Al₈Ga (space group I4/mmm) by GGA-PBEsol => bulk modulus 78 GPa
GaAl₄N₅ (space group Imm2) by r2SCAN+D4 (remark: doubtful) => mean electron effective mass 0.38 electron masses
8H-ZnS (space group P6₃mc), under biaxial strain of -3.6% in the (101̄0) plane, other dimensions fixed by HSE06 (remark: without LO-TO splitting) => highest zone-center phonon frequency 371 cm⁻¹ [measured: unstrained ZnS (F-43m): highest zone-centre phonon 277 cm⁻¹ (Raman scattering at room temperature)]
Mn₂FeIn (space group F4̄3m), at the lattice parameters of Mn₂FeAl by GGA-PBEsol (remark: doubtful) => density of states within about 0.2 eV of the Fermi level 0.985 states/eV per atom, mean Fermi velocity 1.534 10⁵ m/s, spin polarisation near the Fermi level 78.21 %, largest spin moment on one atom 2.367 μB
scheelite-type SrMoO₄ by LDA => calculated smallest direct gap 3.696 eV
AgLaZnIn₂ (space group I4̄m2) by GGA-PBEsol => calculated band gap 0.00 eV
YTiPt (space group P4/nmm) by rMS-RPBEl => formation energy -0.88 eV per atom
Nb6MoPt (space group Pm-3) by LAK => density of states within about 0.2 eV of the Fermi level 0.920 states/eV per atom